Computed values

Q: What does WC give for PSr [No. 194] (starting model isostructural with NiAs)?
A: The volume is 29 Å³ per atom.
In the lab, PSr (P-62m) shows a volume of 28.14 Å³/atom (diffraction).

Q: What does GGA-PBEsol give for GaAl2N2As [P3m1] (-0.75% biaxial strain in the (10-10) plane)?
A: The volume is 14 Å³ per atom.

Q: What does r²SCAN give for stannite-type copper zinc germanium sulfide?
A: The volume is 19 Å³ per atom.

Q: What does GGA-PBEsol give for As2In5NP2 [No. 160]?
A: The volume is 24 Å³ per atom.

Task: estimate the ωB97X result for Br3KYb [No. 221] ((111) biaxial strain, ε = -0.75%).
Answer: volume 36 Å³ per atom

Q: What does r²SCAN give for CoIn2GeO6 [R3]?
A: The volume is 11 Å³ per atom.

Task: estimate the HSEsol result for AuGaPdPt [No. 99].
Answer: volume 15 Å³ per atom

Task: estimate the PET-OMat-S (machine-learned potential) result for Sr2RuCuZn6 [C2/m] (+2% biaxial strain in the (001) plane).
Answer: volume 22 Å³ per atom

Q: What does PET-MAD-S 1.6 (machine-learned potential) give for Co2MoTi [No. 123] (at 10 GPa)?
A: The volume is 12 Å³ per atom.

Task: estimate the HSE result for AgHgNi2Sc4 [No. 166].
Answer: volume 18 Å³ per atom

Task: estimate the r²SCAN result for HfO6PtSr2 [No. 225] (at 5 GPa).
Answer: volume 13 Å³ per atom

Q: What does PET-OMat-S (machine-learned potential) give for CP2Ru2Sr2 [No. 12]?
A: The volume is 19 Å³ per atom.

Task: estimate the PET-MAD-S 1.6 (machine-learned potential) result for Ag3Fr4NaS4 [No. 12].
Answer: volume 36 Å³ per atom

Task: estimate the SevenNet-l3i5 (machine-learned potential) result for Pd8In2SnPbSb4 [Cmmm].
Answer: volume 21 Å³ per atom

Task: estimate the r²SCAN result for N2NbV [No. 25].
Answer: volume 10 Å³ per atom

Task: estimate the rev-vdW-DF2 result for Mo3ReS2Se4Te2 [No. 156].
Answer: volume 21 Å³ per atom

Task: estimate the r²SCAN result for CuGa3La [No. 107] (+2% uniaxial deformation along [110]).
Answer: volume 19 Å³ per atom
As measured, unstrained CuGa3La (I4mm) has a volume of 19.17 Å³/atom (293 K, diffraction).

Task: estimate the GGA-PBEsol result for Hf3Mn2Pd [No. 123].
Answer: volume 16 Å³ per atom

Task: estimate the r²SCAN result for cadmium sulphide [No. 160] (at 4.5 GPa).
Answer: volume 24 Å³ per atom
Experimentally, CdS (F-43m) at ambient pressure has a volume of 24.81 Å³/atom (diffraction).

Q: What does r²SCAN give for AgBa4NiO8 [No. 65] (+1% uniaxial deformation along [100])?
A: The volume is 15 Å³ per atom.

Q: What does GGA-PBEsol give for AlCuTi4 [No. 123] ((110) biaxial strain, ε = -1.5%)?
A: The volume is 15 Å³ per atom.

Task: estimate the r2SCAN+D3(BJ) result for In2S5Zn2 [No. 160] ((11-20) biaxial strain, ε = -2.25%).
Answer: volume 21 Å³ per atom
When unstrained In2S5Zn2 (R3m) is measured, the volume is 22.00 Å³/atom (diffraction).

Q: What does r2SCAN+rVV10 give for Pt2Se5Ta2Te3 [No. 156]?
A: The volume is 24 Å³ per atom.

Q: What does GGA-PBEsol give for Co4Pd [No. 166] (non-spin-polarized)?
A: The volume is 11 Å³ per atom.

Task: estimate the GGA-PBEsol result for BeHg2Te4Zn [No. 160].
Answer: volume 30 Å³ per atom

Task: estimate the BEEF-vdW result for AsBiOS2 [No. 129].
Answer: volume 20 Å³ per atom

Task: estimate the GGA-PBEsol result for Co2GeSiTi2 [No. 6] (ordered Pm structure with 42% unlike-atom pairs).
Answer: volume 13 Å³ per atom

Q: What does r2SCAN+rVV10 give for barium cuprate [No. 65] (-0.8% uniaxial deformation along [010])?
A: The volume is 15 Å³ per atom.

Q: What does SevenNet-l3i5 (machine-learned potential) give for AlGaB4 [Fddd]?
A: The volume is 9 Å³ per atom.

Q: What does CHGNet 0.3.0 (machine-learned potential) give for B20 manganese monosilicide [No. 198] ((110) biaxial strain, ε = -1%)?
A: The volume is 11 Å³ per atom.
In experiments on unstrained MnSi (P213), the volume is 11.82 Å³/atom (diffraction).

Q: What does PET-OMAD-S+D3(BJ) (machine-learned potential) give for C8H7BrO2 [No. 2] ((001) biaxial strain, ε = -2%)?
A: The volume is 10 Å³ per atom.
In experiments on unstrained C8H7BrO2 (P-1), the volume is 10.70 Å³/atom (173 K, diffraction).

Q: What does r2SCAN+SOC give for InNiTi6 [No. 200] (at 1.5 GPa)?
A: The volume is 16 Å³ per atom.